Simulation summary

formula & symmetry & case & method & volume [Å³/atom] & observed \\
\hline
HfMn$_2$Ni$_9$ & #123 & - & PET-OMat-S (machine-learned potential) & 11.8 & - \\
Y$_2$Hf$_2$Co$_3$ & #166 & - & r2SCAN & 19.5 & - \\
Fr$_8$ZrSnTe$_8$ & #38 & - & PBEsol & 51.2 & - \\
Nb$_4$Ni$_3$ & #191 & - & LDA & 14.0 & - \\
Ti4GaC3 & P63/mmc & -1% biaxial strain in the (0001) plane & PBEsol & 11.5 & - \\
InGa$_3$Al$_2$N$_6$ & #146 & -3% isotropic strain within the (11$\bar{2}$0) plane & PBEsol & 11.2 & - \\
BaCaCuZn4Ge3 & P-4m2 & biaxially strained by +3% in the (001) plane & HSE06 & 20.8 & - \\
SnGeS$_3$ & #162 & - & rVV10 & 23.7 & SnGeS3 (P21/c): volume 24.47 Å³/atom (diffraction) \\
NaIrF$_6$ & #166 & - & r2SCAN & 13.2 & - \\
C$_4$H$_{10}$F$_4$GeS$_2$ & #14 & - & rVV10 & 10.1 & volume 10.28 Å³/atom (120 K, diffraction) \\
Rb$_4$AuI$_2$Cl & #2 & - & r2SCAN & 45.2 & - \\
Y$_2$IrPd$_3$ & #166 & under an applied pressure of 4 GPa & r2SCAN & 17.9 & - \\
In$_3$TiSn$_2$N$_2$ & #156 & - & r2SCAN & 19.7 & - \\
ordered Mg$_{0.2}$Zn$_{0.4}$Hg$_{0.4}$Te & #44 & - & PET-OMat-S (machine-learned potential) & 33.3 & - \\
ordered In$_{0.375}$Ga$_{0.5}$Al$_{0.125}$As & #6 & - & OFR2 & 24.5 & - \\
CsZnP & #187 & - & HSE06 & 28.7 & - \\